Computed values

Formula	Space group	Functional	Result	lab value
CoSc₂	P6₂22, #180	PBEsol	enthalpy of formation -0.2 eV atom⁻¹	CoSc2 (I4/mcm): formation enthalpy = -80.2 kJ/mol (give or take 0.02, by direct synthesis calorimetry)
MgAuC₃N₃	P2₁/m, #11	r2SCAN, on the structure from r2SCAN, of the electrons alone, at long wavelengths	n (r²SCAN) 1.858; birefringence Δn (r2SCAN) 0.113	-